Calculated properties

HSE06 predicts that tetragonal Cu3Pt12W (#123) has an elastic constant C33 of 328.5 GPa, an elastic constant C44 of 99.45 GPa and a Poisson's ratio (Hill average) of 0.355. rev-vdW-DF2 gives tetragonal InZn2Au2 (#127) (remark: doubtful: it includes the strain energy of another functional's geometry) a formation energy of -0.15 eV per atom. vdW-DF3-opt2 predicts that a neutral Ru interstitial in LaRuIn5 (P4/mmm) (28-atom cell) has a density of states within about 0.4 eV of the Fermi level of 0.511 states/eV per atom. MACE-MPA-0 (machine-learned potential) predicts that the (010) facet of orthorhombic SnZnSc (#62) (8.6 Å slab) has a surface energy of 0.87 J/m². PBEsol predicts that tetragonal Cr5V3 (#123) has an elastic constant C33 of 448.8 GPa, an elastic constant C44 of 62.74 GPa, a Poisson's ratio (Hill average) of 0.335, a longitudinal speed of sound in a polycrystal of 7.157 km/s, a transverse speed of sound in a polycrystal of 3.567 km/s and an elastic Debye temperature of 524.6 K. HLE17 gives the (11-20) facet of rhombohedral BiSc2S (#166) (5.7 Å slab) a density of states within about 0.2 eV of the Fermi level of 0.446 states/eV per atom. HISS+SOC gives the (110) facet of cubic NiFr2Cl6 (#225) (10.9 Å slab) a theoretical band gap of 2.43 eV. r2SCAN predicts that the (010) facet of orthorhombic Ni2Ti4P3 (#38) (21.4 Å slab) (remark: doubtful: the smearing may have much effect on the result) has a work function of 3.65 eV. HSE06 predicts that Ag substituting for Pd (Ag_Pd) (site 2 of 3) in orthorhombic Ga3CuPd4Y2 (#21) (1 out of 12) has a density of states within about 0.4 eV of the Fermi level of 0.423 states/eV per atom. optB88-vdW gives the (10-10) facet of hexagonal Au5Ta (#189) (12.8 Å slab) (remark: doubtful: it includes the strain energy of another functional's geometry) a surface energy of 1.61 J/m². r²SCAN50 predicts that CaBiO2Br (P21/m) has a theoretical band gap of 6.95 eV. PBEsol predicts that a (100) surface slab of Mn2HfP2 (~8 Å thick, indexed on the ordered crystal's axes, outermost Mn replaced by Fe) has a work function of 4.62 eV. r2SCAN gives LaCoSb2 (P4/nmm) a volume of 24.7 Å³ per atom. r²SCAN+D3(BJ)-ATM predicts that the (010) facet of orthorhombic Zr5CN4 (#71) (6.9 Å slab) has a surface energy of 1.81 J/m². r2SCAN gives Pd substituting for Ti (Pd_Ti) in orthorhombic Ti2CaO4 (#63) (1 out of 12) a density of states within about 0.4 eV of the Fermi level of 0.373 states/eV per atom. LDA predicts that the (311) facet of cubic Ir3V (#221) (4.6 Å slab) has a work function of 5.10 eV. LDA gives tetragonal NbTa4C4 (#87) (remark: doubtful: it includes the strain energy of another functional's geometry) a formation energy of -0.73 eV per atom. PBEsol gives the (100) facet of orthorhombic Co3Fe2Mn2 (#44) (3.6 Å slab) (remark: doubtful) a surface energy of 3.12 J/m². HSE06 predicts that Sn substituting for Au (Sn_Au) in L12 CuAu3 (1 out of 24) has a density of states within about 0.4 eV of the Fermi level of 0.248 states/eV per atom. HSE06 predicts that Cl substituting for N (Cl_N) (4-fold site) in monoclinic Hf2SrN3 (#12) (1 out of 15) has a density of states within about 0.4 eV of the Fermi level of 0.195 states/eV per atom. PBEsol gives monoclinic WMoZrO8 (#9) (remark: doubtful: two programs disagree under PBEsol) an extinction coefficient at 193 nm of 1.328. rVV10 predicts that triclinic ordered YGaI0.5Cl3.5 (#1) (remark: doubtful) has a mean electron effective mass of 1.25 electron masses. r2SCAN predicts that orthorhombic ordered In0.4Al0.4Ga0.2P0.8As0.2 (#44) has a volume of 22.8 Å³ per atom. r2SCAN gives Au substituting for Cu in Ta2CuAl5 (P4/mmm) (1 in 4) a lattice constant a of 3.823 Å, a lattice constant c of 8.571 Å, a mean distance from the doped site to its 12 nearest neighbours of 2.823 Å and a change in volume per atom of 1.277 %. r2SCAN predicts that trigonal GeSi3C3Sn (#156) has a formation energy of 0.35 eV per atom. HISS predicts that a (010) surface slab of TaFeSr2O6 (roughly 11 Å in thickness, outermost O sites occupied by S) (remark: doubtful: the result may owe much to the strain of another method's geometry) has a theoretical band gap of 1.18 eV. r2SCAN predicts that Ge substituting for Sb (Ge_Sb) (site 2 of 4) in rhombohedral ordered In0.6Al0.4P0.2Sb0.8 (#160) (1 out of 16) has a substitution energy of 0.74 eV. r2SCAN predicts that a neutral Ta vacancy (V_Ta) (site 2 of 7) in trigonal ordered Ta1.75Nb0.25N (#156) (supercell of 48 atoms) has a mean outward shift of the defect site's first shell of neighbours of 0.034 Å and a largest shift of a host atom of 0.079 Å. BEEF-vdW predicts that Re substituting for Mn (Re_Mn) in L12 Mn3Ge (1 out of 24) (remark: doubtful: it includes the strain energy of another functional's geometry) has a substitution energy of 0.71 eV. r²SCAN+rVV10 predicts that the (101) facet of tetragonal Mn3Cr2V (#123) (8.0 Å slab) has a theoretical band gap of 0.00 eV. PET-MAD-S 1.6 (machine-learned potential) gives hexagonal SnPd2Y (#194) a volume of 20.2 Å³ per atom. Experiment gives SnPd2Y (Fm-3m) a volume of 18.81 Å³/atom (diffraction). r2SCAN gives a neutral Cu vacancy (V_Cu) in rhombohedral CuBa (#166) (28-atom supercell, Ba-rich conditions) a formation energy of 0.31 eV.